Simulation summary

| Compound | Symmetry | System | Method | Remark | Result | experiment |
|---|---|---|---|---|---|---|
| 2H-tungsten disulfide | #194 | - | GFN1-xTB (tight binding) | doubtful: it relaxed to a cell whose proportions differ from the given one's by over 8% | V/N 17.1 Å³ per atom | volume 17.68 Å³/atom (diffraction) |
| Ga2PSb | R3m | -2.4% biaxial strain in the (0001) plane | MACE-MPA-0 (machine-learned potential) | - | strain-induced change in total energy 10.63 meV atom⁻¹; average in-plane stress (tensile positive) -2.863 GPa | - |
| IrBiSe | #198 | - | DFT (LDA) | - | V/N 20.6 Å³ per atom | - |
| SrNiCu2 | #166 | - | DFT (PBEsol) | - | N(E) within ~0.2 eV of EF 0.491 states/eV per atom; mean Fermi velocity ⟨vF⟩ 4.961 10⁵ m/s; shear modulus (VRH average) 31.54 GPa; E_VRH 82.21 GPa; elastic stiffness constant C11 172.3 GPa; elastic stiffness constant C12 60.93 GPa | - |
| Ba2GeTe4 | P21/m | - | DFT (r2SCAN) | - | calculated minimum direct energy gap 0.894 eV | - |
| Ba2FeAuN | #123 | - | DFT (PBEsol) | - | polycrystalline transverse sound velocity 1.989 km/s; θD from the mean sound velocity 233.6 K | - |
| Na2HgCl4 | Cmmm | - | DFT (r2SCAN) | - | highest zone-center phonon frequency of the computed cell 209.3 1/cm | - |
| In4GaP2Sb3 | #160 | - | DFT (r2SCAN) | - | lattice constant a 4.391 Å; lattice parameter c 53.94 Å; crystallographic density Dx 5.290 g/cm^3; mean nearest-neighbour distance 2.624 Å | - |
| Ti2Al | P63/mmc | - | MACE-MPA-0 (machine-learned potential) | - | V/N 16.6 Å³ per atom | - |
| V2O | #164 | cell parameters taken from Ti2O | DFT (PBEsol) | without LO-TO splitting | highest Γ-point phonon frequency 390 1/cm | - |
| MnFeF6 | R-3 | - | DFT (r2SCAN) | not the ground state | formation enthalpy -2.67 eV atom⁻¹ | - |
| TaPdIn | #63 | - | DFT (PBEsol) | - | lowest ω_opt(Γ) (< 0 if imaginary) 96.06 1/cm; EPC constant λ 0.310; 300 K electron mean free path 6.445 nm | - |
| VSi | #198 | - | DFT (PBEsol) | - | N(E) within ~0.2 eV of EF 0.497 states/eV per atom | - |
| MgCu2SiS3Se | Cm | - | MS0 | - | mh* (harmonic average over directions) 0.737 m_0 | - |
| CrGa2 | #191 | - | SCAN | - | formation enthalpy 0.02 eV atom⁻¹ | - |
| Ca4NBiTe | #63 | - | PET-OMat-S (machine-learned potential) | - | lowest ω_opt(Γ) (< 0 if imaginary) 61.26 1/cm; average lattice thermal conductivity at 300 K 2.624 W/(m K); lattice thermal conductivity (κxx + κyy + κzz)/3 at 300 K with one isotope per element 2.640 W/(m K) | - |
| sulfur dioxide | #40 | - | DFT (r2SCAN) | doubtful: it relaxed to a cell whose proportions differ from the given one's by over 8% | calculated bandgap 4.81 eV | - |
| rocksalt cadmium sulfide | #225 | under biaxial strain of +1% in the (001) plane | evGW@r2SCAN | - | calculated bandgap 1.25 eV | unstrained CdS (wurtzite, P63mc): band gap 2.42 eV (at Γ) |
| SrCaNBr | #160 | - | DFT (PBEsol) | - | n_avg (long-wavelength limit, mean over directions) 2.271; Δn (ne − no) -0.045 | - |
| Ag2InSnSb2 | R3m | - | DFT (r2SCAN) | without LO-TO splitting | highest Γ-point phonon frequency 133 1/cm | - |
| wurtzite CdSe | P63mc | - | PET-OMat-S (machine-learned potential) | - | average lattice thermal conductivity at 300 K 8.483 W/(m K); κ_lat ⊥ c at 300 K 7.954 W/(m K); c-axis phonon thermal conductivity κph at T = 300 K 9.540 W/(m K); lattice thermal conductivity (κxx + κyy + κzz)/3 at 300 K with one isotope per element 8.655 W/(m K) | thermal conductivity 9 W/(m K) (300 K, approximate), thermal conductivity 6.2 W/(m K) (hexagonal, point group 6mm, single crystal, in the basal plane, 293 K), thermal conductivity 6.9 W/(m K) (hexagonal, single crystal, along c, undoped) |
| Mg2HgZn3Te6 | #156 | - | MS0 | - | electron effective mass 0.09 m_0 | - |
| TaTiCrRu | P4mm | - | MACE-MPA-0 (machine-learned potential) | - | compression modulus 211 GPa | - |
| TaNbAsP | #7 | - | OFR2 | - | V/N 16.5 Å³ per atom | - |
| Pt2PdB | #74 | - | PET-MAD-S 1.6 (machine-learned potential) | - | shear modulus (VRH average) 41.96 GPa; E_VRH 116.3 GPa; polycrystalline Poisson's ratio ν (Hill average) 0.386; polycrystalline longitudinal elastic wave velocity vl 3.804 km/s; polycrystalline transverse sound velocity 1.642 km/s; θD from the mean sound velocity 231.7 K | - |
| Ti4SiGe3Te4 | #121 | - | hybrid DFT (HSE06) | doubtful: it includes the strain energy of another functional's geometry | formation enthalpy -0.63 eV atom⁻¹ | - |
| MnCrB2 | #38 | cell parameters taken from WCrB2 | DFT (PBEsol) | - | net spin moment 0.59 Bohr magnetons per atom | - |
| dititanium nitride | #194 | - | TM | - | formation enthalpy -0.96 eV atom⁻¹ | Ti2N (P42/mnm): formation enthalpy -397.4 kJ/mol (handbook value quoted as experimental) |
| calcium carbide | #15 | cell parameters taken from SrC2 | DD-RSH-CAM | - | calculated minimum direct energy gap 5.628 eV | - |
| antimony sulfochloride | #156 | - | r2SCAN+D3(BJ) | without LO-TO splitting | highest Γ-point phonon frequency 293 1/cm | - |
| VWB2 | Amm2 | at 10 GPa | SOGGA11 | - | V/N 9.7 Å³ per atom | - |
| Cd2Hg2ZnS5 | #160 | under biaxial strain of -0.75% in the (0001) plane | DFT (PBEsol) | without LO-TO splitting | highest Γ-point phonon frequency 323 1/cm | - |